PBE0 run on silver aluminum sulfide [P6_3/mmc] finished: theoretical smallest direct gap = 3.621 eV [expt.: AgAlS2 (I-42d): band gap 3.19 eV (the energy of the direct band-edge exciton, at 300 K, by thermoreflectance spectroscopy, on a single crystal)]
LDA (VWN) run on AlCo2Ge [P4/mmm], constrained to the Co2AlSi lattice finished: net moment = 0.20 μB per atom